Calculated properties

Within r2SCAN meta-GGA, InGa$_3$N$_4$ [P3m1, trigonal] is found to have a calculated E$_{gap}$ of 1.1 eV. In the lab, In0.25Ga0.75N (alloy, wurtzite, P63mc) shows a band gap of 2.71 eV (film, spectroscopic ellipsometry). CdCl2 [R-3m] (+3% biaxial strain in the (0001) plane) was studied in HSE06@PBE, where its calculated minimum direct band gap equals 4.555 eV. Measurements on unstrained CdCl2 (R-3m) find a band gap of 6.4 eV (single crystal, near-normal-incidence reflectance). EuBi$_3$ [P4/mmm, tetragonal] (biaxial ε$_∥$ = +1.5%, (001) plane) was studied in r2SCAN meta-GGA, where its electronic DOS in a window of about ±0.4 eV centered on the Fermi energy equals 0.863 states/eV per atom and its highest spin moment of any atom equals 6.894 μB. Within PBE+D3(BJ), anti-Ruddlesden-Popper Ba4Sb2O [I4/mmm] (+3% uniaxial strain along [110], other dimensions held) is found to have an E(ε) − E(0) of 7.433 meV/atom and a uniaxial normal stress (compression negative) of 2.147 GPa. Sn3SSeTe [P3m1] was studied in r2SCAN+rVV10, where its lowest optical phonon frequency at Γ (imaginary shown as negative) equals 33.07 1/cm. Within DFT-LDA, ZrO2 [Pca21] (-1% biaxial strain in the (001) plane) is found to have an E(ε) − E(0) of 3.407 meV/atom and a mean in-plane stress (negative in compression) of -4.949 GPa. Within SevenNet-0 (machine-learned potential), Ti2RuIrO8 [Cmm2] (-1% uniaxial strain along [010]) is found to have a mean atomic volume of 11 A^3/atom. VCo3Si8 [Cmmm] was studied in DFT (PBE), where its mean atomic volume equals 14 A^3/atom. Within PET-OMat-S (machine-learned potential), Sr$_3$ReH$_7$ [P6$_3$/mmc, hexagonal] is found to have a formation energy per atom of -0.4 eV/atom. Within DFT (PBEsol), Ca$_3$Zn$_2$O$_5$ [R$\bar{3}$m, rhombohedral] is found to have a mass per unit volume of 4.652 g/cc, an average nearest-neighbour interatomic distance of 2.254 Å, a lattice parameter a of 3.254 Å, a unit-cell edge length c of 38.64 Å and a mean bond length between the Ca site and its 6 nearest neighbours of 2.330 Å. Within SCAN, tin monoxide [C2/m, monoclinic] is found to have an electronic DOS in a window of about ±0.2 eV centered on the Fermi energy of 0.168 states/eV per atom. Ba$_3$LaBi$_2$ [Immm, orthorhombic] was studied in DFT (PBEsol), where its bulk modulus B$_0$ equals 28 GPa. Within Stillinger-Weber (force field), Hg$_3$Se$_2$Te [Imm2, orthorhombic] is found to have a mean atomic volume of 30 A^3/atom. Fe3Co10Pt [P3m1] (+1% biaxial strain in the (0001) plane) was studied in DFT (PBEsol), where its lattice parameter a equals 2.534 Å, its unit-cell edge length c equals 28.16 Å, its mass per unit volume equals 10.10 g/cc, its average nearest-neighbour interatomic distance equals 2.447 Å, its shortest center-to-vertex distance in the Co coordination polyhedron equals 2.409 Å and its longest Co–X distance (X = first-shell neighbor) equals 2.660 Å. Within DFT (PBEsol), Ti$_2$CN [R$\bar{3}$m, rhombohedral] (biaxial ε$_∥$ = +2.25%, (0001) plane) is found to have a calculated E$_{gap}$ of 0.0 eV. Sc2BiO4Cl [P4/mmm] was studied in HSE06 hybrid DFT, where its calculated minimum direct band gap equals 3.650 eV. Within DFT (PBEsol), lithium scandate [R$\bar{3}$m, rhombohedral] is found to have a formation energy per atom of -3.1 eV/atom. Within DFT-LDA, Bi5AsSe3Te3 [P3m1] is found to have a mean atomic volume of 29 A^3/atom. GeSi2C3 [P63mc] (-2.4% biaxial strain in the (11-20) plane, other dimensions held) was studied in HSEsol, where its calculated minimum direct band gap equals 4.187 eV. w-BN [P63mc] (+0.8% biaxial strain in the (11-20) plane) was studied in DFT (PBEsol), where its m$_e$* equals 0.41 m_e. Within PET-OMAD-S (machine-learned potential), CuBSe$_2$ [P3m1, trigonal] (remark: without LO-TO splitting) is found to have a highest optical phonon frequency at Γ of 668 1/cm. Within DFT (PBEsol), Cu$_6$GaSn [Pmm2, orthorhombic] (biaxial ε$_∥$ = +0.8%, (001) plane) is found to have a mean atomic volume of 13 A^3/atom. Within DFT (PBEsol), α-silicon nitride [P31c, trigonal] (remark: without LO-TO splitting) is found to have a highest optical phonon frequency at Γ of 1014 1/cm. In the lab, it shows a highest zone-centre phonon of 1034 cm⁻¹ (powder, Raman spectroscopy at room temperature). Within DFT-LDA, CuZnO$_2$ [P$\bar{4}$m2, tetragonal] (biaxial ε$_∥$ = +1%, (001) plane) is found to have a mean atomic volume of 11 A^3/atom.